Simulation summary

Mg₅Zn (space group No. 123), (110) slab, slab thickness = 4.5 Å | r²SCAN-L | workfunction: 3.6 eV
LiLuTe2 (space group R-3m), (11-20) surface, 18.9 Å film | DFT (LDA) | valence band maximum below the vacuum level: 5.1 eV
YIrGa (space group No. 62), (001) slab, slab thickness = 11.5 Å | DFT-PBEsol | surface energy: 1.6 J/m^2
beta-SeO2 (space group Pmc21), Fe substituting for Se (site 1 of 2), 6.25% Fe | hybrid DFT (HSE06) | computed maximum gap around the Fermi energy: 2.597 eV | computed HOMO-LUMO gap: 2.597 eV | total spin magnetic moment of the cell: 4 Bohr magnetons | highest spin magnetic moment among all atomic sites: 3.148 Bohr magnetons
ScTaFe₄ (space group No. 216) | optB86b-vdW | DOS within ~0.4 eV of EF: 0.950 states/eV per atom | degree of spin polarisation around EF: -9.11 % | highest spin magnetic moment among all atomic sites: 1.825 Bohr magnetons [measured: ScTaFe4 (alloy, P63/mmc): ordered moment 0.38 μB (for Fe, 1.5 K, neutron powder diffraction)]
lanthanum monogermanide (LaGe) (space group No. 63), (100) slab, slab thickness = 9.1 Å | DFT (r2SCAN) | surface energy: 1.3 J/m^2
hexagonal zinc indium sulfide (space group No. 186), two-dimensional crystal, 1-layer | HSEsol (remark: doubtful) | valence band maximum below the vacuum level: 7.0 eV
SrBi₂TiO₆ (space group No. 146), substitutional Ge on the Bi site (GeBi) (6-fold site), sublattice concentration 1/6 | DFT-PBEsol | total spin magnetic moment of the cell: 0.999 Bohr magnetons | highest spin magnetic moment among all atomic sites: 0.168 Bohr magnetons
Ti₂WMoS₈ (space group No. 44), neutral antisite W on the Ti sublattice (WTi), 24-atom supercell, referenced to the pure elements | r²SCAN+D3(BJ) | ΔEf: 2.0 eV
TiV (space group No. 129) | DFT (LDA) | DOS within ~0.4 eV of EF: 1.606 states/eV per atom
RuCrO₄ (space group No. 65) | r²SCAN+rVV10 (remark: doubtful) | average volume per atom: 10 Å3/atom
TlSe-type KInS₂ (space group No. 140), (100) slab, slab thickness = 15.4 Å | PET-OMAD-S (machine-learned potential) | surface energy: 0.2 J/m^2
Co₇Pt₃ (space group No. 12), (110) slab, slab thickness = 14.0 Å | DFT (r2SCAN) | net spin moment: 1.5 μB/atom
chalcopyrite zinc germanium phosphide (space group No. 122) | DFT (r2SCAN) | computed maximum gap around the Fermi energy: 1.429 eV | computed HOMO-LUMO gap: 1.429 eV [measured: band gap 2.2 eV (chalcopyrite, 0 K, direct)]
CaPdZn₁₁ (space group No. 2), neutral Zn vacancy (VZn) (site 4 of 7), supercell of 26 atoms | OFR2 | DOS within ~0.4 eV of EF: 0.341 states/eV per atom
NaLiSeO₄ (space group No. 82), (100) slab, slab thickness = 13.2 Å | DFT-PBEsol | valence band maximum below the vacuum level: 7.5 eV